First-principles data

Formula, Symmetry, Case, Method, Remark, Result, experiment
orthorhombic platinum nickel germanide PtNiGe2, "Pmn21, orthorhombic", +1% biaxial (001) strain at constant perpendicular cell length, WC, -, "density of states within about 0.2 eV of the Fermi level 0.327 states/eV per atom; energy relative to the unstrained cell 3.225 meV/atom; mean in-plane stress, positive in tension 3.267 GPa", -
MoRu, P-6m2, at 5 GPa, DFT-LDA, -, density of states within about 0.2 eV of the Fermi level 0.889 states/eV per atom; mean Fermi velocity 5.147 10⁵ m/s, -
tetragonal intermetallic Mn3Co3Pt2, "P4mm, tetragonal", -, DFT (PBE), not the ground state, density of states within about 0.2 eV of the Fermi level 0.951 states/eV per atom; spin polarisation near the Fermi level -34.69 %; largest spin moment on one atom 3.473 μB, -
trigonal chromium niobium carbide Cr3Nb3C4, "P-3m1, trigonal", under an applied pressure of 5 GPa, r²SCAN+rVV10, doubtful, density of states within about 0.2 eV of the Fermi level 0.858 states/eV per atom, -
trigonal SnMoS2Se2, "P3m1, trigonal", -, PBE+D3(BJ), -, density of states within about 0.2 eV of the Fermi level 0.243 states/eV per atom, -
niobium tin sulfide Nb3SnS8, -, freestanding sheet, DFT (PBEsol), -, density of states within about 0.2 eV of the Fermi level 0.493 states/eV per atom, -
Ba2CoWO6, Fm-3m, -, PW91, -, density of states within about 0.2 eV of the Fermi level 0.473 states/eV per atom; spin polarisation near the Fermi level -99.93 %; largest spin moment on one atom 2.566 μB, "ordered moment = 2 μB (cubic double perovskite, rock-salt ordered, powder, for Co, 2 K, neutron diffraction)"
D022-TiGa3, -, -, DFT (PBEsol), -, "density of states within about 0.2 eV of the Fermi level 0.356 states/eV per atom; mean Fermi velocity 5.561 10⁵ m/s; Drude plasma energy (mean over directions) 4.644 eV; Drude plasma energy (in the basal plane) 4.808 eV; Drude plasma energy (along c) 4.298 eV; resistivity times mean free path, ρλ (mean over directions) 14.27 10⁻¹⁶ Ω m²", -